First-principles data

LaAlO₃ [C2/c]
functional: r2SCANh
calculated lowest direct bandgap: 6.14 eV
D_calc: 4.95 g cm⁻³
formation energy with respect to competing phases: 145 meV/atom
observed: LaAlO3 (perovskite, R-3c): band gap = 5.6 eV; LaAlO3 (pseudocubic perovskite, R-3c): density = 6.51 g/cm³ (single crystal, 298 K)

PbIn₂Te₄ [P4/nbm]
functional: HSE06
calculated lowest direct bandgap: 1.17 eV

CaMnO3 [Pnma]
functional: r2SCAN
calculated lowest direct bandgap: 1.42 eV
observed: optical gap = 1.55 eV (at room temperature, from the onset of optical conductivity)

Cu₂BeGeSe₄ [I-4]
functional: HSE06
calculated lowest direct bandgap: 1.49 eV

Bi₃Sb₅Te₃Se₉ [P2₁/m]
functional: r2SCAN+rVV10
calculated lowest direct bandgap: 0.38 eV

CsPbBSe₃ [P2₁3]
functional: HSE06
calculated lowest direct bandgap: 3.01 eV
calculated electronic band gap Eg with SOC included: 2.57 eV

melilite-type Y₂Be₂SiO₇
functional: HSE06
calculated lowest direct bandgap: 7.01 eV
calculated electronic band gap Eg with SOC included: 7.00 eV

Ca₂Ga(CN₂)₂N [R3m]
functional: r2SCAN
calculated lowest direct bandgap: 1.48 eV